First-principles data

- CsCl-type RhIn [No. 221], +1.5% biaxial strain parallel to (001): PET-OMAD-S (machine-learned potential) cell volume per atom 16.3 Å³ per atom [expt.: unstrained RhIn (Pm-3m): volume = 16.32 Å³/atom (diffraction)]
- Ba2PtCu [No. 160], -0.75% biaxial strain parallel to (0001): optB88-vdW cell volume per atom 36.4 Å³ per atom
- In3Al2As4Sb [R3m], on the lattice of In3Al2P4Sb: hybrid DFT (HSE06) calculated energy band gap 1.22 eV
- Y2IrCu3 [R-3m]: PET-OMat-S (machine-learned potential) formation energy per atom -0.41 eV atom⁻¹
- PbAl2ZrO6 [No. 38]: WC (remark: doubtful: it includes the strain energy of another functional's geometry) formation energy per atom -2.72 eV atom⁻¹
- Ga4GeSb2Se [No. 121]: hybrid DFT (HSE06) calculated energy band gap 0.63 eV
- C10H8I2N2Pt [No. 15], P = 6 GPa: optB88-vdW (remark: doubtful) harmonic average of the effective mass of holes over crystal directions 1.940 m0
- monoclinic Cu2SiS3, under +3.6% shear between [100] and [010]: DFT-PBEsol harmonic average of the effective mass of holes over crystal directions 0.553 m0, E(ε) − E(0) 2.941 meV atom⁻¹, shear stress 1.531 GPa
- Lu2CoCuO6 [No. 148], constrained to the La2CoCuO6 lattice: DFT-PBEsol largest local magnetic moment (spin contribution) 0.802 Bohr magnetons
- Ti3Se4 [P63/m]: DFT (r2SCAN) (remark: doubtful: it includes the strain energy of another functional's geometry) formation energy per atom -1.36 eV atom⁻¹
- Pb2Zn2SeTe3 [No. 156]: DFT-PBEsol formation energy per atom -0.27 eV atom⁻¹
- PdO2F [No. 20]: hybrid DFT (HSE06) formation energy per atom -0.35 eV atom⁻¹